Calculated properties

With HSE03, we obtain for CoNi$_{5}$ (#123) (+1% biaxial strain parallel to (001)) a net magnetization of 1.00 μB/atom.
When ZrGe2 (Cmcm) is measured, the volume is 17.78 Å³/atom (diffraction). With SCAN, we obtain for zirconium digermanide (#180) an average volume per atom of 17.9 Å3/atom.
With PBEsol+DMFT, we obtain for CoCuAl (I4mm) (+1.5% uniaxial strain along [100]) a largest persistent d-electron local moment in the paramagnet of 0.187 Bohr magnetons, a largest instantaneous d-electron local moment of 1.371 Bohr magnetons and a quasiparticle mass enhancement 1/Z of 1.373.
With r²SCAN+rVV10, we obtain for GeSnSSe3 (Cm) a mass density of 5.300 g/cm³, an average nearest-neighbor distance ⟨d$_{NN}$⟩ of 2.545 Å, a lattice parameter along the a axis of 13.77 Å, a b of 3.677 Å, a lattice parameter c of 6.365 Å and a ∠(a, c) of the conventional cell of 116.5 degrees.
With PBEsol, we obtain for Sr$_{3}$RuO$_{6}$ (#12) ([100] axis strained uniaxially by -0.5%) an average volume per atom of 14.4 Å3/atom.
Calculations on Sr$_{2}$LuFeO$_{6}$ (#225) with MACE-MPA-0+D3(BJ) (machine-learned potential) yield a min. optical phonon freq. at Γ (imag. as negative) of -123.0 cm-1.
With PBEsol+DMFT, we obtain for Na$_{3}$VTe$_{4}$ (#160) (P = 4.5 GPa) a largest persistent d-electron local moment in the paramagnet of 0.187 Bohr magnetons, a largest instantaneous d-electron local moment of 1.879 Bohr magnetons and a quasiparticle mass enhancement 1/Z of 1.175.
With SevenNet-0 (machine-learned potential), we obtain for UTi2 (Fd-3m) an average volume per atom of 18.7 Å3/atom.